Simulation summary

Q: What does MACE-MPA-0 (machine-learned potential) give for cadmium telluride (CdTe) (uniaxial [110] strain of +0.8%) (remark: without LO-TO splitting)?
A: The highest-frequency Γ mode without LO–TO splitting is 124 1/cm.
Experimentally, unstrained CdTe (F-43m) has a highest zone-centre phonon of 141 cm⁻¹ (Raman scattering).

Q: What does r²SCAN give for Li2MgBr4 (Cmmm, No. 65) (+0.75% shear, axes [100] and [001]) (remark: without LO-TO splitting)?
A: The highest-frequency Γ mode without LO–TO splitting is 339 1/cm.

Task: estimate the SevenNet-l3i5+D3(BJ) (machine-learned potential) result for Cd2Sn2As2BiSb (C2, No. 5) (uniaxial [100] strain of +1.2%) (remark: without LO-TO splitting).
Answer: highest-frequency Γ mode without LO–TO splitting 196 1/cm

Task: estimate the HSE result for Mn3ZnC (Pm-3m, No. 221) (-2.4% (110) biaxial strain) (remark: without LO-TO splitting).
Answer: highest-frequency Γ mode without LO–TO splitting 699 1/cm

Task: estimate the BLYP result for Mg2CdZnO4 (P4mm) (remark: without LO-TO splitting).
Answer: highest-frequency Γ mode without LO–TO splitting 559 1/cm

Task: estimate the HSE06+D3 result for H5NCl2 (Imm2) (remark: without LO-TO splitting).
Answer: highest-frequency Γ mode without LO–TO splitting 3344 1/cm

Task: estimate the GGA-PBEsol result for Cd2SnSiP4 (I-42m, No. 121) (remark: without LO-TO splitting).
Answer: highest-frequency Γ mode without LO–TO splitting 471 1/cm

Task: estimate the PET-OMat-S (machine-learned potential) result for CrMn2Ni (Fm-3m, No. 225) (remark: without LO-TO splitting).
Answer: highest-frequency Γ mode without LO–TO splitting 225 1/cm

Task: estimate the r²SCAN+D3(BJ) result for TiPt2Se4Te2 (P-3m1, No. 164) (uniaxial [11-20] strain of +1%) (remark: without LO-TO splitting).
Answer: highest-frequency Γ mode without LO–TO splitting 275 1/cm

Q: What does rVV10 give for GeZr2S3Se3 (P3m1) (remark: without LO-TO splitting)?
A: The highest-frequency Γ mode without LO–TO splitting is 316 1/cm.

Task: estimate the AM05 result for Hf3TiRh4Bi4 (P-43m) (remark: without LO-TO splitting).
Answer: highest-frequency Γ mode without LO–TO splitting 212 1/cm

Q: What does HSE give for TiV2Si2C5 (P3m1, No. 156) (remark: without LO-TO splitting)?
A: The highest-frequency Γ mode without LO–TO splitting is 826 1/cm.